Computed values

MACE-MPA-0 (machine-learned potential) run on Zr3N (space group R-3c, no. 167) finished: cell volume per atom = 18.2 Å³/atom
PET-OMAD-S (machine-learned potential) run on VMo (space group Pm-3m, no. 221) finished: cell volume per atom = 14.0 Å³/atom
HSE run on Ta2Ir (space group I4/mmm, no. 139) finished: cell volume per atom = 16.7 Å³/atom
HSE run on Ge5SSe2Te2 (space group R3m), +1% biaxial strain in the (0001) plane finished: cell volume per atom = 24.6 Å³/atom
r²SCAN run on YGaF6 (space group Fm-3m, no. 225), -1% biaxial strain in the (001) plane finished: cell volume per atom = 16.4 Å³/atom
GGA-PBEsol run on SrAl2GaGe (space group Imm2) finished: cell volume per atom = 21.5 Å³/atom
r²SCAN run on Zr3Pt4P4 (space group I-42m, no. 121) finished: cell volume per atom = 19.4 Å³/atom
DFT-LDA run on ditungsten nitride (W2N) (space group P63/mmc, no. 194), +1.5% biaxial strain in the (10-10) plane finished: cell volume per atom = 12.0 Å³/atom
r2SCAN-L run on BaMgPd2Zn2 (space group P-3m1, no. 164) finished: cell volume per atom = 21.6 Å³/atom
TPSS run on TiNbSi2As2 (space group P4mm, no. 99) finished: cell volume per atom = 15.9 Å³/atom
MACE-MPA-0 (machine-learned potential) run on CsMgAuSe2 (space group Cmme, no. 67) finished: cell volume per atom = 32.0 Å³/atom
GGA-PBEsol run on SrBi2SnO6 (space group R3, no. 146) finished: cell volume per atom = 15.5 Å³/atom
r²SCAN run on TiNbCu6 (space group P4/mmm) finished: cell volume per atom = 12.9 Å³/atom
MACE-MPA-0+D3(BJ) (machine-learned potential) run on HfZrS3Se (space group Pm, no. 6) finished: cell volume per atom = 22.4 Å³/atom
r2SCAN+SOC run on TaNb3Mo4 (space group Pmmm, no. 47), +1.6% uniaxial strain along [010] finished: cell volume per atom = 16.7 Å³/atom
HSE run on MoSi2-type TaNi2 finished: cell volume per atom = 12.9 Å³/atom; vs observed: volume 13.23 Å³/atom (diffraction)
r2SCAN+D4 run on In4As2PSb (space group I-4, no. 82) finished: cell volume per atom = 29.0 Å³/atom
HISS+SOC run on Sr4SeTe2S (space group Cmmm, no. 65) finished: cell volume per atom = 33.4 Å³/atom
MACE-MPA-0 (machine-learned potential) run on LiMg3Zn6Al2 (space group R3m) finished: cell volume per atom = 16.9 Å³/atom
PET-OMAD-S+D3(BJ) (machine-learned potential) run on Al2P2Se5S (space group Cm, no. 8) finished: cell volume per atom = 22.8 Å³/atom
MACE-MPA-0 (machine-learned potential) run on Hf3TiIn (space group Imm2, no. 44) finished: cell volume per atom = 21.2 Å³/atom
GGA-PBEsol run on Rh10ZnCd (space group I4/mmm, no. 139) finished: cell volume per atom = 13.9 Å³/atom
optB86b-vdW run on Mg4RhNi (space group I422) finished: cell volume per atom = 17.7 Å³/atom
GGA-PBEsol run on In2Te (space group C2/m, no. 12), -1.5% biaxial strain in the (001) plane finished: cell volume per atom = 28.9 Å³/atom